r2SCAN+SOC gives MnFeInGa [Pmmm] (-3% isotropic strain within the (010) plane) a density of states N(E) averaged over approximately EF ± 0.2 eV of 0.357 states/eV per atom, a maximum local spin moment of 3.536 μ_B and a maximum absolute local orbital moment of 0.045 μ_B.
HISS+SOC predicts that La2AuSb [P4/mmm] has a calculated energy gap of 0.00 eV.
optB86b-vdW predicts that B2 TiCu (remark: doubtful: a missing or small moment may come from starting with too little spin, or none) has a density of states N(E) averaged over approximately EF ± 0.2 eV of 1.877 states/eV per atom and a ⟨vF⟩ of 1.971 10⁵ m/s.
PET-OMAD-S (machine-learned potential) gives IrCu2Al4 [Cmmm] an enthalpy of formation of -0.47 eV per atom.
r2SCAN+D3(BJ)-ATM predicts that BaLuO6Br [P312] (at 9 GPa) has a lowest optical phonon frequency at Γ (imaginary shown as negative) of -92.63 cm-1, a ⟨ε∞⟩ of 3.709 and a directionally averaged long-wavelength refractive index of 1.926.
DFT (PBEsol) gives ZrNbZn [I4mm] (remark: doubtful) a density of states N(E) averaged over approximately EF ± 0.2 eV of 0.948 states/eV per atom and a ⟨vF⟩ of 2.928 10⁵ m/s.
BLYP predicts that Ir2AuZn4 [Cmmm] (remark: doubtful: it includes the strain energy of another functional's geometry) has an enthalpy of formation of -0.21 eV per atom.
DFT (PBEsol) gives TiNb5 [C2/m] (remark: without LO-TO splitting) a maximum zone-center phonon frequency (no LO-TO splitting) of 211 cm-1.
hybrid DFT (HSE06) predicts that HfTiRu2 [Fm-3m] (-1.2% isotropic strain within the (001) plane) (remark: without LO-TO splitting) has a maximum zone-center phonon frequency (no LO-TO splitting) of 247 cm-1.
DFT (r2SCAN) gives Mn4Rh4Bi3Sb [P-43m] a D_calc of 9.539 g/cm3, a mean distance to the closest neighbouring atom of 2.670 Å, a cell length a of 6.216 Å, a mean separation ⟨d⟩ between antimony and its 4 closest neighbors of 2.625 Å and a mean separation ⟨d⟩ between bismuth and its 4 closest neighbors of 2.715 Å.
PBEsol+D3(BJ) gives akimotoite (MgSiO3) [R-3] a volume of 8.8 Å3/atom. As measured, it has a volume of 8.75 Å³/atom (diffraction).
DFT (r2SCAN) predicts that CdSn3Se4 [P4/mmm] (sheared by +1.5% between the [100] and [001] axes) has a lowest optical phonon frequency at Γ (imaginary shown as negative) of -36.67 cm-1.